Task: estimate the hybrid DFT (HSE06) result for Mg₂Hg₂SSe₃ in P3m1, trigonal.
Answer: calculated smallest direct gap 1.248 eV

Task: estimate the DFT-PBEsol result for Mg₅STe₄ in Imm2, orthorhombic.
Answer: density 3.574 g/cm³, mean distance to the nearest neighbour 2.655 Å, lattice constant a 4.436 Å, lattice constant b 22.35 Å, lattice constant c 6.224 Å and mean distance from the Mg site to its 4 nearest neighbours 2.722 Å

Q: What does DFT (r2SCAN) give for Cu3S2Se in R3m?
A: The volume is 18.2 Å³/atom.

Q: What does mTASK give for C₄H₁₀Se in P2₁, monoclinic (under an applied pressure of 1 GPa)?
A: The hole mass (harmonic mean over directions) is 5.130 m_e.

Task: estimate the mBJ result for SrBiO3 in P21/c (+1.5% biaxial strain in the (010) plane).
Answer: median energy of the optical transitions 4.223 eV

Task: estimate the DFT (r2SCAN) result for MnNi6 in R-3m.
Answer: density 8.749 g/cm³, mean distance to the nearest neighbour 2.470 Å, lattice constant a 2.520 Å, lattice constant c 42.14 Å and mean distance from the Mn site to its 12 nearest neighbours 2.515 Å

Task: estimate the hybrid DFT (HSE06) result for LN-type zinc metastannate.
Answer: calculated band gap 3.15 eV
As measured, it has a band gap of 3.4 eV.

Task: estimate the DFT (r2SCAN) result for Pb₆S₂SeTe₃ in Pmmm, orthorhombic ((001)-plane biaxial strain: +0.75%).
Answer: volume 31.8 Å³/atom

Q: What does DFT (LDA) give for ZnPb₄S₄Se in R3m, rhombohedral?
A: The calculated smallest direct gap is 0.914 eV.

Task: estimate the mBEEF result for CdH₁₂TeO₉ in R3, rhombohedral (under an applied pressure of 3 GPa).
Answer: mean electron effective mass 1.85 m_e

Q: What does hybrid DFT (HSE06) give for NpNi2Ge2 in P4/mmm?
A: The net magnetic moment is 0.00 μB/atom.

Task: estimate the r²SCAN+SOC result for MnSr₃O in Pm3̄m, cubic.
Answer: calculated band gap 0.00 eV

Q: What does hybrid DFT (HSE06) give for Fe₂Sb₃ in R3̄c, rhombohedral (remark: doubtful)?
A: The formation energy is 0.13 eV/atom.

Q: What does rSCAN give for Rb₂SCl₄ in I4/mmm, tetragonal?
A: The formation energy is -1.34 eV/atom.

Task: estimate the mBEEF result for MgCu2-type Fe₂Zr.
Answer: net magnetic moment 1.14 μB/atom
In experiments on Fe2Zr (Fd-3m), the saturation moment per atom is 1.07 μB (C15, 4.2 K).

Q: What does DFT (r2SCAN) give for MgCd2Sn2O5 in Cm (on the lattice of MgCd2Zn2O5)?
A: The calculated band gap is 0.00 eV.

Q: What does GFN1-xTB (tight binding) give for Ge₃Si₂C in P3m1, trigonal?
A: The volume is 19.8 Å³/atom.

Task: estimate the PBEsol+DMFT result for MoAu4 in C2/m (+1% biaxial strain in the (010) plane).
Answer: calculated band gap 0.00 eV

Q: What does hybrid DFT (HSE06) give for black orthorhombic cesium lead iodide?
A: The lattice constant a is 10.78 Å, the lattice constant b is 4.864 Å, the lattice constant c is 18.10 Å, the density is 5.044 g/cm³, the mean distance to the nearest neighbour is 3.338 Å and the shortest distance from Cs to its first shell of neighbours is 3.960 Å.
As measured, it has a = 10.455, b = 4.801, c = 17.773 Å (powder X-ray diffraction, on the paper's own axes).

Q: What does DFT (r2SCAN) give for Ga3Al2P4As in R3m?
A: The formation energy is -0.59 eV/atom.

Q: What does DFT (r2SCAN) give for BiTiBaNaO₆ in F4̄3m, cubic ((001)-plane biaxial strain: +1%)?
A: The energy relative to the unstrained cell is 2.407 meV/atom and the mean in-plane stress, positive in tension is 3.155 GPa.

Q: What does revTPSS give for LaCN₂Cl in P2₁/m, monoclinic ((001)-plane biaxial strain: -2.4%)?
A: The energy relative to the unstrained cell is 12.39 meV/atom and the mean in-plane stress, positive in tension is -5.171 GPa.

Task: estimate the LAK result for Al4Te4BrClI2 in P1.
Answer: mean electron effective mass 0.39 m_e

Q: What does PBEsol+SOC give for Al₄Co₅Ge in P4/mmm, tetragonal?
A: The density of states within about 0.2 eV of the Fermi level is 0.511 states/eV per atom, the largest spin moment on one atom is 0.546 μB and the largest orbital moment on one atom, in size is 0.020 μB.

Task: estimate the SOGGA result for NbV2Pb6 in C222.
Answer: calculated band gap 0.00 eV

Task: estimate the HSEsol result for InTe₂ in P3̄m1, trigonal ((101̄0)-plane biaxial strain: -0.5%).
Answer: calculated band gap 0.00 eV

Q: What does DFT (r2SCAN) give for Ni₃Pt₃GeSi₂ in I4̄m2, tetragonal?
A: The lattice constant a is 3.794 Å, the lattice constant c is 17.94 Å, the density is 11.45 g/cm³, the mean distance to the nearest neighbour is 2.381 Å, the shortest distance from Ni to its first shell of neighbours is 2.349 Å and the longest distance from Ni to its first shell of neighbours is 2.847 Å.

Q: What does PBEsol+DMFT give for RuLaBa₂O₆ in R3̄, rhombohedral?
A: The calculated band gap is 1.16 eV.

Q: What does MS-B86bl give for Pt₉FeMn₂ in P3̄m1, trigonal (remark: doubtful: it includes the strain energy of another functional's geometry)?
A: The formation energy is -0.41 eV/atom.

Task: estimate the r²SCAN-L result for trichromium silicide in Pm3̄n, cubic.
Answer: density of states within about 0.2 eV of the Fermi level 0.694 states/eV per atom

Task: estimate the hybrid DFT (HSE06) result for ZnHg₂Sn₂Se₅ in I4̄m2, tetragonal.
Answer: calculated band gap 0.88 eV

Task: estimate the DFT-PBEsol result for La3Ru2Sn3 in C2/m (remark: without LO-TO splitting).
Answer: highest zone-center phonon frequency 233 cm-1